Comparing methods with experiment: volume

C8H8N2O4S2 (P21/c): calculated: r²SCAN+rVV10 10.51 Å³/atom | lab: 11.02 Å³/atom (293 K, diffraction)
beta-Li2TiO3 (C2/c): calculated: PET-MAD-S 1.6 (machine-learned potential) 8.784 Å³/atom; r²SCAN+rVV10 8.69 Å³/atom; DFT (r2SCAN) 8.79 Å³/atom; DFT-PBE 9.031 Å³/atom; hybrid DFT (HSE06) 8.76 Å³/atom; r²SCAN+U 8.83 Å³/atom; rigid-ion Morse (force field) 9.113 Å³/atom; SevenNet-l3i5 (machine-learned potential) 9.116 Å³/atom | lab: 8.86 Å³/atom (diffraction)
Ce5Mg41 (I4/m): calculated: DFT (r2SCAN) 24.55 Å³/atom | lab: 24.77 Å³/atom (diffraction)
NiAs-type MnSb (P63/mmc): calculated: DFT-PBE 20.3 Å³/atom; DFT-PBEsol 18.82 Å³/atom; r²SCAN+rVV10 21.18 Å³/atom; AM05 18.71 Å³/atom; DFT (r2SCAN) 21.61 Å³/atom; PET-OMat-S (machine-learned potential) 20.14 Å³/atom; MACE-MPA-0 (machine-learned potential) 20.18 Å³/atom; optB88-vdW 20.16 Å³/atom | lab: 21.26 Å³/atom (diffraction); 21.57 Å³/atom (diffraction)
C12H12CdI2N6 (P-1): calculated: r²SCAN+rVV10 11.84 Å³/atom | lab: 12.37 Å³/atom (296 K, diffraction)
Pd13Te3 (Fd-3m): calculated: DFT (r2SCAN) 16.34 Å³/atom | lab: 15.88 Å³/atom (diffraction)
Gd4GaSbS9 (Aea2): calculated: DFT-PBEsol 21.5 Å³/atom; DFT-PBE 22.76 Å³/atom; r²SCANh 22.56 Å³/atom; DFT (LDA) 20.84 Å³/atom; DFT (r2SCAN) 22.54 Å³/atom; vdW-DF3-opt2 21.98 Å³/atom; r²SCAN+rVV10 22.14 Å³/atom; PBE0 22.55 Å³/atom | lab: 22.16 Å³/atom (293 K, diffraction)
W17O47 (P2/m): calculated: DFT-PBEsol 13.44 Å³/atom; hybrid DFT (HSE06) 13.34 Å³/atom; r²SCAN+U 13.56 Å³/atom; r²SCANh 13.33 Å³/atom; MACE-MPA-0 (machine-learned potential) 14.42 Å³/atom; DFT (r2SCAN) 13.44 Å³/atom; r²SCAN+U+rVV10 13.46 Å³/atom | lab: 13.41 Å³/atom (diffraction)
CaCu3Ti4O12 (Im-3): calculated: DFT-PBE 10.38 Å³/atom; DFT-PBEsol 9.98 Å³/atom; DFT (r2SCAN) 10.08 Å³/atom; hybrid DFT (HSE06) 10.03 Å³/atom; PET-OMat-S (machine-learned potential) 10.36 Å³/atom; SevenNet-0 (machine-learned potential) 10.36 Å³/atom; r²SCAN+U 10.13 Å³/atom | lab: 10.09 Å³/atom (diffraction)
shimazakiite-4O (Ca2B2O5): calculated: DFT (r2SCAN) 12 Å³/atom | lab: 12.08 Å³/atom (diffraction)
orthorhombic NdNiO3: calculated: DFT (r2SCAN) 11.03 Å³/atom; PBE+U 11.55 Å³/atom; r²SCAN+U 11.15 Å³/atom; DFT-PBE 11.35 Å³/atom | lab: 11.03 Å³/atom (diffraction); 11.03 Å³/atom (diffraction); 11.02 Å³/atom (diffraction); 11.04 Å³/atom (diffraction)
EuPSe3 (P21/c): calculated: r²SCAN+rVV10 25.76 Å³/atom; DFT-PBE 26.77 Å³/atom; DFT (r2SCAN) 26.53 Å³/atom | lab: 26.50 Å³/atom (diffraction)
Cs2Fe(SO4)2·6H2O (P21/c): calculated: r²SCAN+U 11.83 Å³/atom | lab: 11.87 Å³/atom (293 K, diffraction)
Pd5AlI2 (I4/mmm): calculated: DFT (r2SCAN) 21.24 Å³/atom; PBE+D3(BJ) 19.5 Å³/atom; r²SCAN+rVV10 20.26 Å³/atom; rev-vdW-DF2 20.27 Å³/atom; DFT-PBE 22.28 Å³/atom | lab: 20.07 Å³/atom (diffraction)
NaBaP3O9·3H2O (P-1): calculated: DFT (r2SCAN) 11.83 Å³/atom; r²SCAN0 11.72 Å³/atom | lab: 11.88 Å³/atom (diffraction)
C18H22N2O4 (P-1): calculated: SevenNet-0+D3(BJ) (machine-learned potential) 8.153 Å³/atom; r²SCAN+rVV10 8.39 Å³/atom; rVV10 8.524 Å³/atom; HSE06+D3 8.709 Å³/atom | lab: 9.14 Å³/atom (293 K, diffraction)